First-principles data

- Ti-Ir-Bi compound Ti6IrBi [No. 200]: PET-OMat-S (machine-learned potential) G_VRH 46.66 GPa, VRH-averaged elastic modulus E 125.4 GPa, elastic tensor component C11 216.8 GPa, elastic tensor component C12 92.00 GPa, elastic tensor component C44 38.36 GPa, Poisson's ratio ν_H in the Hill approximation 0.344
- Mo3Se2S2 [No. 12], same cell size and shape as Bi3Se2S2: PBEsol+DMFT maximum dynamically screened moment of a d shell in the paramagnetic state 3.958 Bohr magnetons, largest unscreened (instantaneous) d-shell local moment 4.070 Bohr magnetons
- ZrW2Se8 (zirconium tungsten selenide) [No. 164]: rVV10 calculated electronic band gap 0.39 eV
- C3FN [No. 11], at p = 3 GPa: rev-vdW-DF2 atomic volume 12.4 A^3/atom
- simple cubic arsenic: rev-vdW-DF2 (remark: doubtful: the k-mesh, or the interpolation on it, may be too coarse) power reflection coefficient at 589 nm 94.16 %, index of refraction at 589 nm 0.708, extinction coefficient k at 589 nm 6.752, index of refraction at 193 nm 2.246, extinction coefficient k at 193 nm 0.989 [experiment: As (grey amorphous): refractive index 3.35 (at 800 nm)]
- C4H6N2Te3 [No. 14]: rVV10 directional harmonic mean hole mass ⟨1/m_h*⟩⁻¹ 1.188 m0
- Hf-Ti-Rh-In compound HfTiRh6In4 [No. 38], -1% (001) biaxial strain: r2SCAN meta-GGA atomic volume 16.2 A^3/atom
- Zr-Ti-Mo-Zn compound ZrTi2MoZn2 [No. 65], -1.5% uniaxial deformation along [001]: r2SCAN meta-GGA atomic volume 16.5 A^3/atom
- BaAl2ZrO6 (barium aluminum zirconium oxide) [No. 148]: LDA+U (remark: doubtful) directional harmonic mean hole mass ⟨1/m_h*⟩⁻¹ 1.995 m0
- La2Pt5Si2 [P4/mmm], on the lattice of Y2Pt5Si2: HSEsol (remark: doubtful) density of states within about 0.2 eV of the Fermi energy 0.332 states/eV per atom
- C6H14N2 [P21/c], +2.25% biaxial strain in the (001) plane: HSE06+D3 atomic volume 7.8 A^3/atom [experiment: unstrained C6H14N2 (P21/c): volume 8.56 Å³/atom (170 K, diffraction)]
- Pb3Sn3S2Se4 [P-3m1]: PET-OMat-S (machine-learned potential) bulk modulus K 48 GPa
- Cu-Zn compound Cu4Zn3 [No. 71], at p = 5 GPa: GGA-PBEsol density of states within about 0.2 eV of the Fermi energy 0.262 states/eV per atom
- Zr-Ru compound ZrRu7 [No. 225]: r2SCAN meta-GGA bulk modulus K 286 GPa
- Ir2AgRh3Ni2Al8 [No. 38]: HSE06 hybrid DFT (remark: doubtful: it includes the strain energy of another functional's geometry) ΔE_f -0.94 eV atom⁻¹
- Fe2CoNiB4 (iron cobalt nickel boride) [No. 8]: r2SCAN meta-GGA (remark: doubtful) net magnetic moment μ 0.26 μ_B/atom
- Ba-Sn compound Ba5Sn [No. 123], same cell size and shape as Ba5Ga: TPSS (remark: doubtful) density of states within about 0.2 eV of the Fermi energy 1.509 states/eV per atom
- C3F6 [No. 2]: r²SCAN+D3(BJ) (remark: without LO-TO splitting) highest Γ-point phonon frequency 1810 1/cm
- HfNbSnS6 (hafnium niobium tin sulfide) [No. 149]: r²SCAN+D3(BJ) a-axis lattice constant 6.292 Å, lattice parameter c 5.770 Å, crystal density 4.890 g/cc, average nearest-neighbor distance 2.499 Å
- Pb2CoNbO6 (lead cobalt niobium oxide) [No. 225]: r2SCAN meta-GGA atomic volume 12.0 A^3/atom
- CO2 [P42/mnm], started as P42/mnm: r²SCAN+D3(BJ) ΔE_f -1.40 eV atom⁻¹
- Pb2Zn2SeTe3 [P-4m2]: r2SCAN meta-GGA strong optical absorption onset E_onset at 10 μm⁻¹ 1.643 eV, power reflection coefficient at 589 nm 36.79 %, index of refraction at 589 nm 3.829, extinction coefficient k at 589 nm 0.956, index of refraction at 193 nm 1.339, extinction coefficient k at 193 nm 1.702
- FeNi [Pm-3m], on the lattice of FePd: GGA-PBEsol density of states within about 0.2 eV of the Fermi energy 1.822 states/eV per atom, average v_F 2.437 10⁵ m/s, near-E_F spin polarization -80.46 %, largest local magnetic moment (spin contribution) 2.987 Bohr magnetons [experiment: unstrained FeNi (alloy, Fm-3m): ordered moment 2.6 μB (for Fe, neutron diffuse scattering)]
- Ba-Ni-Al compound Ba2NiAl [No. 160]: HSE06 hybrid DFT atomic volume 37.5 A^3/atom